Q: What does r2SCAN meta-GGA give for Li4BaSb2 (R-3m)?
A: The average volume per atom is 24.8 Å³ per atom.

In the lab, unstrained NbSe2 (R3m) shows a volume of 21.62 Å³/atom (diffraction).
Q: What does BEEF-vdW give for 3R-NbSe2 (R3m, rhombohedral) (under biaxial strain of +1% in the (0001) plane)?
A: The average volume per atom is 24.1 Å³ per atom.

Task: estimate the vdW-DF-cx result for Mg2Ge2PBi2As (C2).
Answer: average volume per atom 28.7 Å³ per atom

Q: What does r2SCAN meta-GGA give for Co2AlSi (Fm-3m) (+1.6% biaxial strain in the (110) plane)?
A: The average volume per atom is 11.0 Å³ per atom.

Task: estimate the r²SCAN+D3(BJ) result for delafossite YCuO2 (R-3m) (-2% uniaxial strain along [11-20]).
Answer: average volume per atom 15.0 Å³ per atom

Q: What does r2SCAN meta-GGA give for PdCuAsSe (P4/nmm)?
A: The average volume per atom is 22.0 Å³ per atom.

Task: estimate the HSE06 hybrid DFT result for Cd4Zn2Se2Te3S (P1, triclinic).
Answer: average volume per atom 29.2 Å³ per atom

Q: What does r2SCAN meta-GGA give for AlBAs2 (P-4m2, tetragonal) (under biaxial strain of +0.5% in the (001) plane)?
A: The average volume per atom is 18.3 Å³ per atom.